CaLaMnNbO6 [Pc]
functional: r2SCAN+U
largest spin moment within a sphere: 4.19 μB
best other order less best altermagnet: -2.7 meV per magnetic atom

Au4Ba3Mg4 [I-43m, cubic]
functional: r2SCAN meta-GGA
permittivity at 633 nm (ε1): -8.5
permittivity at 633 nm (ε2): 11

AgAlI4 [I-4, tetragonal]
functional: r2SCAN+rVV10
energy of formation: -0.61 eV per atom

La2MgMnO8Sr2 [P4/mmm, tetragonal]
functional: r2SCAN+U shifted to the HSE06 gap
calculated onset above band gap: 0.77 eV
onset of direct absorption at 10 per μm: 3.10 eV
direct absorption at 589 nm: 0.049 per μm
efficiency of an ideal solar cell 0.5 μm thick by direct absorption: 10.2 %

GeIrYb [Pnma, orthorhombic]
functional: r2SCAN meta-GGA
volume: 18.4 Å³ per atom
observed: volume 17.85 Å³/atom (diffraction)

CaCuGa [Pnma, orthorhombic]
functional: r2SCAN meta-GGA
absorption of a small sphere in water (400 to 700 nm): 21 μm²/μm³
absorption of a small sphere in water (700 to 1350 nm): 6.0 μm²/μm³

Cu2InLaO4 [P-3m1, trigonal]
functional: r2SCAN shifted to the HSE06 gap
refractive index at 589 nm (across c): 2.26
refractive index at 589 nm (along c): 2.06

Hg2O5Re [P-1, triclinic]
functional: r2SCAN+rVV10
electron mass (at 19° from the normal to the ab plane): 0.29 m_e
electron mass (at 17° from [1−11]): 0.70 m_e
electron mass (at 8° from [110]): 1.1 m_e